DFT results

PET-MAD-S 1.6 (machine-learned potential) run on CuZnAs in F-43m finished: atomic volume = 16.5 Å³/atom
SevenNet-0 (machine-learned potential) run on KSrLaTeO₆ in F-43m finished: formation energy per atom = -1.98 eV/atom
DFT-PBE run on Pt₂CuIn in P4/mmm, +1% strain applied along the [100] axis (remark: doubtful) finished: mean Fermi velocity ⟨vF⟩ = 5.725 10⁵ m/s
DFT-PBE run on GeYSbS₄ in I-4m2 finished: lowest ω_opt(Γ) (< 0 if imaginary) = -136.4 cm-1
DFT-PBE run on SbAgSn₂In₂ in P-6m2 (remark: doubtful: the k-mesh, or the interpolation on it, may be too coarse) finished: density of states within about 0.2 eV of the Fermi energy = 0.386 states/eV per atom
LDA+SOC run on Au3Cu5Sn8 in Pm (remark: doubtful: it includes the strain energy of another functional's geometry) finished: formation energy per atom = -0.12 eV/atom
DFT-PBEsol run on TaRe₃S₄Te₄ in R3m finished: formation energy per atom = -0.50 eV/atom
DFT-PBEsol run on PtFeNi₂ in Pmmm (remark: not the ground state) finished: atomic volume = 11.9 Å³/atom
rVV10 run on PbGeCTe in R3m, in the PbSiCTe lattice finished: average distance from each atom to its closest neighbor = 2.236 Å, mean distance between the Ge site and its first-shell neighbors = 1.873 Å
PBE+U run on MnS in R-3m, -3.6% biaxial (0001) strain at constant perpendicular cell length finished: net spin moment = 0.00 μB per atom
DFT (LDA) run on In₂BrI in Cm, under biaxial strain of -2% in the (001) plane (remark: doubtful) finished: directional harmonic mean hole mass ⟨1/mh*⟩⁻¹ = 0.165 mₑ
DFT-PBEsol run on NbMoN₂ in P-6m2 finished: atomic volume = 10.1 Å³/atom
PBE+D3(BJ) run on PbCdSSe in P-6m2 finished: atomic volume = 32.2 Å³/atom
DFT-PBE run on YAlO₃ in R-3c finished: lowest ω_opt(Γ) (< 0 if imaginary) = 17.24 cm-1
DFT-PBE run on Sr₂YRuO₆ in R-3 finished: atomic volume = 14.0 Å³/atom
DFT-PBEsol run on Mg₆CdZnO₈ in P4/mmm, -2% strain applied along the [001] axis finished: average lateral strain = 0.599 %
PET-OMAD-S (machine-learned potential) run on La₃Si₂N₃O₄ in Immm finished: modulus of rigidity (Hill average) = 96.81 GPa, VRH-averaged elastic modulus E = 244.2 GPa, Poisson's ratio νH in the Hill approximation = 0.261, speed of sound (longitudinal, polycrystalline) = 6.676 km s⁻¹, transverse sound velocity vt of the polycrystalline aggregate = 3.796 km s⁻¹, Debye temperature ΘD from the average sound velocity = 549.9 K
DFT-PBE run on rock-salt ZnO in Fm-3m, +4.5% biaxial strain in the (001) plane (remark: without LO-TO splitting) finished: maximum zone-center phonon frequency (no LO-TO splitting) = 377 cm-1; vs experiment: unstrained ZnO (P63mc): highest zone-centre phonon 551.7 cm⁻¹ (single crystal, 10 K, inelastic neutron scattering)
DFT (LDA) run on LaBiFe₂O₆ in R3, under biaxial strain of +1% in the (0001) plane finished: max. atomic spin moment ms = 3.870 μB
GLLB-SC run on SnZrSe₄ in I-4, under biaxial strain of +3% in the (001) plane finished: directional harmonic mean hole mass ⟨1/mh*⟩⁻¹ = 0.983 mₑ
DFT-PBE run on LaAl₂NbO₇ in Cmcm finished: ρ = 4.940 g/cm³, average distance from each atom to its closest neighbor = 1.900 Å, lattice parameter along the a axis = 10.54 Å, lattice parameter b = 6.732 Å, lattice parameter c = 7.537 Å, avg. NN distance at the Al site (7 neighbors) = 2.290 Å
TPSS run on WFe in Cmmm finished: net spin moment = 0.00 μB per atom
DFT-PBEsol run on FeCoNi2 in R3m, at 6 GPa finished: density of states within about 0.2 eV of the Fermi energy = 1.191 states/eV per atom, spin polarisation near the Fermi level = -73.72 %, max. atomic spin moment ms = 2.708 μB
revPBE run on NaSnN in P6₃mc, -1% strain applied along the [0001] axis finished: E(ε) − E(0) = 0.579 meV per atom, σ (uniaxial, tension positive) = -0.808 GPa